Simulation summary

crystal  symmetry  case  method  result  observed
Cd$_2$HgSeTe$_2$  Imm2, No. 44  -  HSE06  calculated minimum direct band gap 0.849 eV  -
lead pyroantimonate (Pb$_2$Sb$_2$O$_7$)  C2/m, No. 12  -  LDA  calculated minimum direct band gap 1.192 eV  -
Hg$_2$Ge$_2$P$_3$Sb  C2, No. 5  -  HSE06  calculated minimum direct band gap 0.340 eV; hole effective mass m$_h$* harmonically averaged over directions 0.065 m₀  -
Ba$_4$N$_2$HBr  R$\bar{3}$m, No. 166  -1.5% isotropic strain within the (0001) plane  HSE06  calculated minimum direct band gap 2.065 eV  -
SrCa2O3  P-3m1  -  HSE12  calculated minimum direct band gap 5.804 eV  -
hexagonal La2O3  P-3m1  +2.4% shear strain between [0001] and [11-20]  GW (G0W0@r2SCAN)  calculated minimum direct band gap 5.832 eV  La2O3 (C-form, Ia-3): optical gap 5.6 eV (film, onset of strong absorption, UV absorption edge)
SrNbNO$_2$  P4mm, No. 99  -  LDA  calculated minimum direct band gap 1.926 eV  SrNbNO2 (alloy, I4/mcm): band gap 1.9 eV (optical absorption edge)
aluminum orthoniobate (AlNbO$_4$)  Cmmm, No. 65  -3% strain applied along the [100] axis  HSE06  calculated minimum direct band gap 3.181 eV; strain energy 19.28 meV/atom; stress along the uniaxial loading direction (positive for tension) -20.15 GPa  -
Pb$_3$S$_2$Se  P$\bar{3}$m1, No. 164  -  HSE06  calculated minimum direct band gap 0.841 eV  -
AgAuZnGeTe4  I-4  on the lattice of AgAuCdGeTe4  HSE06  calculated minimum direct band gap 0.289 eV  -
Mg4NbPN6  Cm  on the lattice of Mg4AsPN6  PBEsol  calculated minimum direct band gap 2.317 eV  -
AlHCl  I4/mmm, No. 139  -  LDA  calculated minimum direct band gap 2.078 eV  -
InS  P-6m2  -  HSE06+D3(BJ)  calculated minimum direct band gap 1.702 eV  InS (orthorhombic, Pnnm): smallest direct gap 2.58 eV (single crystal, 10 K, optical absorption)
ScCuS$_2$ (scandium copper sulfide)  R$\bar{3}$m, No. 166  -  HSE06  calculated minimum direct band gap 3.215 eV  ScCuS2 (P3m1): smallest direct gap 2.3 eV (optical absorption)
BeCdSe$_2$ (beryllium cadmium selenide)  Cm, No. 8  -1.5% isotropic strain within the (010) plane  HSE06  calculated minimum direct band gap 2.657 eV  -
MgCdZnS$_3$ (magnesium cadmium zinc sulfide)  Cm, No. 8  -  MS0  calculated minimum direct band gap 2.659 eV  -